Computed values

With HSE06, we obtain for Al4PAs2Sb(100) surface (I-42m, #121) (8.6 Å slab) an EA of 4.62 eV.

Calculations on Al2VHf3C2(11-20) surface (P3m1, #156) (7.9 Å slab) with PBEsol yield a surface energy γ of 2.45 J/m2.

Calculations on In5Cu3Ni2 (Cm, #8) with MACE-MPA-0 (machine-learned potential) yield a bulk modulus of 87 GPa.

Calculations on a 2D sheet of Pt2MnSe6 with r2SCAN yield a maximum spin magnetic moment on a single atom of 3.373 Bohr magnetons.

With PBEsol, we obtain for Tl2Li3Br5(010) surface (C2/m, #12) (4.2 Å slab) an EA of 2.45 eV.

Calculations on a (100) slab of Nb2CuO6 (~11 Å thick, indexed on the ordered crystal's axes, outermost O replaced by S) with r2SCAN (remark: doubtful) yield an EA of 6.01 eV.

With r2SCAN, we obtain for Zr2TiNbN4 (P-6m2) a D(E) averaged from about 0.2 eV below to about 0.2 eV above E_F of 0.406 states/eV per atom.

Calculations on AlZnCuNi(110) surface (F-43m, #216) (6.1 Å slab) with LDA (remark: doubtful: it includes the strain energy of another functional's geometry) yield a surface energy γ of 2.00 J/m2.

Calculations on a S(P) center in Cd2CaP2 (P-3m1, #164) (8.33% S-doped) with r2SCAN yield a calculated width of the largest electronic gap close to E_F of 1.130 eV and a calculated E_gap (HOMO-LUMO) of 0.000 eV. In experiments on undoped Cd2CaP2 (P-3m1), the band gap is 1.58 eV (powder, photoluminescence).

With HSE06, we obtain for Zn3Pd2Ti(110) surface (P4mm, #99) (6.7 Å slab) a calculated bandgap of 0.00 eV.

With HSE06, we obtain for Ta5TiGe3 (R3, #146) a calculated bandgap of 0.00 eV.

Calculations on PtAg3 (I4/mmm) with EAM (force field) yield a mean atomic volume of 15.8 Å³ per atom.